DFT results

| Compound | Symmetry | System | Method | Remark | Volume [Å³/atom] | experiment |
|---|---|---|---|---|---|---|
| AgBS2 | I-42d | - | RPBE | - | 16.9 | - |
| orthorhombic Sr2Lu2Mn4O11 | Cmmm | - | PBE+U | - | 12.1 | - |
| rhombohedral Li4CaMgSn2 | R-3m | - | DFT (PBE) | - | 19.9 | - |
| tetragonal K2SnBr6 | P4/mnc | +2.4% equibiaxial strain in (001) | PBE+D3 | - | 34.4 | - |
| MgIn2GeO6 | P-6m2 | at 16 GPa | DFT (PBE) | - | 11.2 | - |
| trigonal HfTi2Mo3N6 | P3m1 | +1.6% equibiaxial strain in (0001) | DFT (PBEsol) | - | 10.2 | - |
| IrCuAl | Fmmm | - | DFT (PBEsol) | - | 13.6 | - |
| monoclinic Mn5C2 | C2/c | - | DFT (PBEsol) | - | 8.8 | volume 9.66 Å³/atom (298 K, diffraction) |
| rhombohedral Sn2Si3 | R-3m | - | DFT (PBE) | - | 26.3 | - |
| CoNiGeSi | P21 | +3% biaxial strain in the (010) plane | DFT (PBEsol) | - | 12.0 | - |
| Ga4AlP4As | Imm2 | +1.6% biaxial strain in the (001) plane | DFT (PBEsol) | - | 21.0 | - |
| trigonal ZrSSe | P3m1 | - | PBE+D3(BJ) | doubtful | 23.1 | - |
| rock-salt CaS | Fm-3m | - | PBE+D3 | - | 22.8 | volume 23.03 Å³/atom (diffraction) |
| ZnSnO2 | P4mm | at 2 GPa | r2SCAN+rVV10 | - | 15.5 | - |
| rhombohedral Re4As6S3 | R3m | [11-20] axis strained uniaxially by -1% | DFT (PBEsol) | - | 18.4 | - |
| Ta4WMo3N8 | C2/m | +1.5% biaxial strain in the (010) plane | PET-OMat-S (machine-learned potential) | - | 10.7 | - |